Calculated properties

crystal  symmetry  case  theory  result  expt.
ZrTiSe4  -  sheet  HSE06  unit-cell edge length a 3.673 angstrom; unit-cell edge length b 6.368 angstrom; average nearest-neighbor distance 2.585 angstrom; thickness between the outermost atoms 3.116 angstrom; mean bond length at the Zr site for 6-fold coordination 2.668 angstrom  -
monoclinic Co7V3  C2/m, no. 12  Cr on the vanadium site (next to 12 Co), 1-in-9 replacement  PBEsol  unit-cell edge length a 12.67 angstrom; unit-cell edge length b 3.482 angstrom; cell length c 4.915 angstrom; average distance from the dopant site to its 12 nearest neighbors 2.448 angstrom; lattice volume change on a per-atom basis -0.379 %  -
rhombohedral PbPd3  R-3m, no. 166  -  r2SCAN  unit-cell edge length a 5.766 angstrom; cell length c 7.065 angstrom; volumetric mass density 12.89 g/cc; average nearest-neighbor distance 2.883 angstrom; mean bond length at the Pb site for 12-fold coordination 2.883 angstrom  PbPd3 (Pm-3m): density 13.32 g/cm³ (synthetic)
hexagonal TiLa3Sb5  P63/mcm, no. 193  -  r2SCAN  unit-cell edge length a 9.605 angstrom; cell length c 6.333 angstrom  a = 9.532 Å (295 K, powder X-ray diffraction)
monoclinic Hg7Se2Te5  Cm, no. 8  Bi on the Te site (site 2 of 5), dopant: Bi, 6.67%  r2SCAN  unit-cell edge length a 15.19 angstrom; unit-cell edge length b 4.556 angstrom; cell length c 13.74 angstrom; average distance from the dopant site to its 4 nearest neighbors 2.819 angstrom; lattice volume change on a per-atom basis 0.222 %  -
tetragonal ZrBa6O8  I4/mmm, no. 139  La on the Ba site, 1-in-12 replacement  r2SCAN  unit-cell edge length a 7.589 angstrom; cell length c 10.72 angstrom; average distance from the dopant site to its 6 nearest neighbors 2.504 angstrom; lattice volume change on a per-atom basis -1.253 %  -
tetragonal SnPbSe2  P4/nmm, no. 129  Cl on the Se site (next to 1 Pb and 5 Sn), dopant: Cl, 6.25%  PBEsol  unit-cell edge length a 4.272 angstrom; cell length c 12.07 angstrom; average distance from the dopant site to its 6 nearest neighbors 3.091 angstrom; lattice volume change on a per-atom basis 0.952 %  -
monoclinic HfO2  P21/c, no. 14  In on the Hf site, 1-in-8 replacement  r2SCAN  unit-cell edge length a 5.173 angstrom; unit-cell edge length b 5.177 angstrom; cell length c 5.306 angstrom; average distance from the dopant site to its 7 nearest neighbors 2.223 angstrom; lattice volume change on a per-atom basis 1.234 %  -
Sr2CaPd4Sb3  P-4m2  -  r2SCAN  unit-cell edge length a 4.635 angstrom; cell length c 11.13 angstrom  -
orthorhombic CrAsSe  Pca21, no. 29  -  PBEsol  unit-cell edge length a 6.019 angstrom; unit-cell edge length b 6.041 angstrom; cell length c 6.013 angstrom  -
ferroelectric α-ZnK2Br4  -  -  r2SCAN  unit-cell edge length a 7.285 angstrom; unit-cell edge length b 7.539 angstrom; cell length c 9.015 angstrom  -
Hf2VC3  I4/mmm  -  r2SCAN  unit-cell edge length a 3.197 angstrom; cell length c 13.38 angstrom; volumetric mass density 10.78 g/cc; average nearest-neighbor distance 2.158 angstrom; minimum interatomic distance 2.134 angstrom  -
BeCd3S4  P-43m  Bi substituting for S, 1 in 16  r2SCAN  unit-cell edge length a 5.670 angstrom; mean distance between the dopant and the closest atom 2.494 angstrom; lattice volume change on a per-atom basis 2.905 %  -
PtPd3Se8  C2/m  -  r²SCAN+rVV10  unit-cell edge length a 9.901 angstrom; unit-cell edge length b 7.489 angstrom; cell length c 8.158 angstrom  -
cubic Zr4N  Pm-3m, no. 221  -  r2SCAN  unit-cell edge length a 4.564 angstrom  -
Ag3Al  C2/c  -  r2SCAN  unit-cell edge length a 9.974 angstrom; unit-cell edge length b 5.671 angstrom; cell length c 5.085 angstrom  -
monoclinic Se36S17I  C2, no. 5  -  r²SCAN+D3(BJ)  unit-cell edge length a 20.37 angstrom; unit-cell edge length b 13.84 angstrom; cell length c 12.26 angstrom  -
orthorhombic Hg2Cd3Se5  Imm2, no. 44  Cl on the Se site (site 1 of 3), dopant: Cl, 10%  r2SCAN  unit-cell edge length a 4.380 angstrom; unit-cell edge length b 21.96 angstrom; cell length c 6.201 angstrom; average distance from the dopant site to its 4 nearest neighbors 2.919 angstrom; lattice volume change on a per-atom basis 2.420 %  -
monoclinic Co6NbTi5  C2/m, no. 12  Fe on the Co site (next to 5 Co, 2 Nb and 6 Ti), 1-in-12 replacement  r2SCAN  unit-cell edge length a 7.652 angstrom; unit-cell edge length b 11.79 angstrom; cell length c 4.055 angstrom; average distance from the dopant site to its 13 nearest neighbors 2.669 angstrom; lattice volume change on a per-atom basis 0.051 %  -
2H-NbSe2  P63/mmc, no. 194  -  r²SCAN+rVV10  unit-cell edge length a 3.463 angstrom; cell length c 12.99 angstrom  a = 3.449 Å (2H)
tetragonal Zn2Pd9Hf  P4/mmm, no. 123  In on the Zn site, 1-in-4 replacement  r2SCAN  unit-cell edge length a 3.940 angstrom; cell length c 11.78 angstrom; average distance from the dopant site to its 12 nearest neighbors 2.807 angstrom; lattice volume change on a per-atom basis 1.665 %  -
orthorhombic HgPb7Te8  Pmmm, no. 47  Sb on the Te site (site 1 of 5), 1-in-16 replacement  r2SCAN  unit-cell edge length a 4.564 angstrom; unit-cell edge length b 6.479 angstrom; cell length c 18.29 angstrom; average distance from the dopant site to its 6 nearest neighbors 3.161 angstrom; lattice volume change on a per-atom basis -0.829 %  -
Na2SrSnI6  R3  -  r2SCAN  unit-cell edge length a 8.075 angstrom; cell length c 22.06 angstrom  -
tetragonal Fe2EuP2  I4/mmm, no. 139  -  PBEsol  unit-cell edge length a 3.784 angstrom; cell length c 9.963 angstrom  a = 3.818 Å (tetragonal ThCr2Si2 type, powder, diffraction)
hexagonal Pt2B  P63/mmc, no. 194  Ag on the Pt site, 1-in-16 replacement  r2SCAN  unit-cell edge length a 2.949 angstrom; cell length c 10.30 angstrom; average distance from the dopant site to its 3 nearest neighbors 2.447 angstrom; lattice volume change on a per-atom basis 1.078 %  -
hexagonal VW3Se8  P-6m2, no. 187  -  rev-vdW-DF2  unit-cell edge length a 3.311 angstrom; cell length c 26.04 angstrom  -
Pb2SnS2Se  P-3m1  Sb substituting for Se, 1 in 4  r2SCAN  unit-cell edge length a 4.224 angstrom; cell length c 10.43 angstrom; average distance from the dopant site to its 6 nearest neighbors 3.076 angstrom; lattice volume change on a per-atom basis -0.025 %  -
hexagonal AlAgZr  P63/mmc, no. 194  -  r2SCAN  unit-cell edge length a 4.530 angstrom; cell length c 6.293 angstrom  -
orthorhombic SnGa2AuSr  Imm2, no. 44  -  r2SCAN  unit-cell edge length a 4.389 angstrom; unit-cell edge length b 4.653 angstrom; cell length c 11.34 angstrom; volumetric mass density 7.780 g/cc; average nearest-neighbor distance 2.782 angstrom; minimum interatomic distance 2.518 angstrom  -
monoclinic Ga2In3P3Sb2  Cm, no. 8  -  r2SCAN  unit-cell edge length a 13.99 angstrom; unit-cell edge length b 4.226 angstrom; cell length c 10.34 angstrom  -
Cs2CuBrCl6  I4/mmm  I substituting for Br, 1 in 4  r2SCAN  unit-cell edge length a 7.652 angstrom; cell length c 10.71 angstrom; average distance from the dopant site to its 2 nearest neighbors 2.517 angstrom; lattice volume change on a per-atom basis 1.536 %  -
monoclinic Zn6Mg2S7Se  Cm, no. 8  Cu on the Zn site (site 1 of 6), 1-in-12 replacement  r2SCAN  unit-cell edge length a 26.33 angstrom; unit-cell edge length b 3.857 angstrom; cell length c 6.704 angstrom; average distance from the dopant site to its 4 nearest neighbors 2.341 angstrom; lattice volume change on a per-atom basis -0.714 %  -